First-principles data

* rhombohedral Ca1 F6 Sn1 in R-3, rhombohedral, point defect Ga_Sn, sublattice concentration 1/4: rSCAN net spin magnetisation per cell 1 μB, maximum spin magnetic moment on a single atom 0.148 μB
* hcp Al: SevenNet-0 (machine-learned potential) volume per atom 16 Å3/atom; vs experimental value: Al (Fm-3m): volume 16.41 Å³/atom (diffraction)